Crystal	Symmetry	Case	Theory	Remark	Net magnetic moment [μB/atom]	experiment
Fe3Ge	Pm-3m	-2% [111] uniaxial strain	BEEF-vdW	-	1.63	unstrained Fe3Ge (cubic, Pm-3m): saturation moment per atom 1.65 μB
SmLa2O4Br	P4/mmm	-	DFT-PBEsol	-	0.62	-
MgMnC2O6	R-3	(10-10)-plane biaxial strain: -0.5%	DFT-PBEsol	-	0.50	-
Mn2Fe2Ni	I4mm	-0.5% [001] uniaxial strain	hybrid DFT (HSE06)	-	3.10	-
Hf4CoAg	P4/mmm	-	DFT (r2SCAN)	-	0.17	-
Ti2Co	I4/mmm	under an applied pressure of 4 GPa	r2SCAN+SOC	-	0.18	-
Heusler FeCo2Ge	Fm-3m	+0.8% [111] uniaxial strain	DFT (LDA)	-	1.30	unstrained FeCo2Ge (Fm-3m): net moment 1.44 μB/atom
TaWV2S8	Pmm2	-	HSE06+D3(BJ)	-	0.23	-
Ti2Ag4Ni2B	I4/mmm	lattice fixed to that of Ti2Rh4Ni2B	hybrid DFT (HSE06)	-	0.47	-
triclinic CuWO4	P-1	-	hybrid DFT (HSE06)	not the ground state	0.17	-
hexagonal Fe3Sn	-	+1% [1-100] uniaxial strain	r2SCAN+rVV10	-	1.99	unstrained Fe3Sn (P63/mmc): saturation moment per atom 1.7 μB (single crystal, 2 K, SQUID magnetometry)
Heusler TiCo2Al	Fm-3m	+3.6% biaxial strain in the (001) plane, other dimensions held	BLYP	-	0.25	unstrained TiCo2Al (L2_1, Fm-3m): saturation moment per atom 0.175 μB
Li3CeBi2	P-3m1	(10-10)-plane biaxial strain: -0.75%	r2SCAN+SOC	-	0.17	-
Y2Fe2Ga	Immm	-	DFT-PBEsol	-	0.37	-
Cr2InB	P63/mmc	-	DFT (LDA)	-	0.00	-
CoAg5	Cmmm	-	DFT (r2SCAN)	not the ground state	0.32	-